C14H10N4 (P-1): theory against experiment

### Volume
| source | value | notes |
|---|---|---|
| SevenNet-l3i5+D3(BJ) (machine-learned potential) | 9.124 Å³/atom | calculated |
| r²SCAN+D3(BJ) | 9.379 Å³/atom | calculated |
| r²SCAN+rVV10 | 9.29 Å³/atom | calculated |
| rVV10 | 9.434 Å³/atom | calculated |
| lab | 9.92 Å³/atom | 296 K, diffraction |